DFT results

compound, space group, method, remark, ΔHf [eV per atom], measured
ordered Hf₀.₇₅Zr₀.₂₅Se₂, Pmm2, GGA-PBE, doubtful: it includes the strain energy of another functional's geometry, -1.0, -
CsPbI₃, Amm2, MACE-MPA-0 (machine-learned potential), -, -1.2, CsPbI3 (Pnma): formation enthalpy = -538.9 kJ/mol (solution calorimetry in DMSO)
WSnS₂Se₂, Cm, PBE+D3(BJ), -, -0.3, -
Ti₂Ru₄RhAl₃, P4mm, PET-OMat-S (machine-learned potential), -, -0.8, -
Hg₆SSe₅, Cm, optB88-vdW, -, -0.3, -
Pb₂HfZrO₆, R3m, SevenNet-l3i5+D3(BJ) (machine-learned potential), -, -2.6, -
RbTe2O6, Fd-3m, SevenNet-0 (machine-learned potential), -, -1.2, -
AgO₂, Cmcm, PBE+D3(BJ), doubtful, 0.4, -
KBa2Fe3O6, Fmmm, PBE+U, -, -2.0, -
BaTiInSi₂, Cmmm, GGA-PBE, -, -0.2, -
Ni2CuAl, P3m1, PET-OMat-S (machine-learned potential), -, -0.3, "Ni2CuAl (alloy, Pm-3m): formation enthalpy = -155.6 kJ/mol (high-temperature direct reaction calorimetry)"
In₅GaPAs₅, Cm, MACE-MPA-0 (machine-learned potential), -, -0.3, -
AlB2-type CaSi₂, -, GGA-PBEsol, -, -0.4, "CaSi2 (6-layer polytype, R-3m): formation enthalpy = -113.4 kJ/mol (powder, 298 K, Knudsen effusion mass spectrometry and microbalance)"
ordered W₀.₂₅Mo₀.₇₅N, Cmce, PET-MAD-S 1.6 (machine-learned potential), "doubtful: the cells may differ in a second way, such as a distortion that only some of them made, so their differences needn't come from the stated change", -0.5, -
Ba2PbTi3O9, P4/mmm, GGA-PBE, -, -2.8, -
Ta₃Si₅, P4/mmm, MS2, doubtful: it includes the strain energy of another functional's geometry, 0.2, -